SnTe₃ in P4/mmm / DFT-r2SCAN / atomic volume 32.3 Å³ per atom
GaRh₂Mn in Fm3̄m, +0.75% uniaxial strain parallel to [001] / BEEF-vdW / atomic volume 14.1 Å³ per atom
Al₂InSb₃ in Pmn2₁ / DFT-PBEsol / atomic volume 31.0 Å³ per atom
FePd₇ in Fm3̄m / DFT (LDA) / atomic volume 13.9 Å³ per atom
Sn₄NiPd₂ in R3̄m / DFT-HSE06 / atomic volume 20.1 Å³ per atom
HfTiCAs in P6₃mc / r²SCAN-L / atomic volume 14.6 Å³ per atom
Ru4RhAl5 in P4/mmm / optB88-vdW / atomic volume 13.5 Å³ per atom
GaHf₂C in R3m / DFT-PBEsol / atomic volume 15.9 Å³ per atom
PbGe₄Si in P3m1 / MS2 / atomic volume 25.0 Å³ per atom
barium fluosilicate in R3̄m, +3% uniaxial strain parallel to [0001] / DFT-r2SCAN / atomic volume 13.3 Å³ per atom; vs measured: unstrained BaSiF6 (R-3m): volume = 13.08 Å³/atom (diffraction)
InBSb₂ in P4̄m2, -2% uniaxial strain parallel to [100] / DFT-HSE06 / atomic volume 25.2 Å³ per atom
AlTi₂Sb₃ in P4̄m2 / DFT-r2SCAN / atomic volume 20.4 Å³ per atom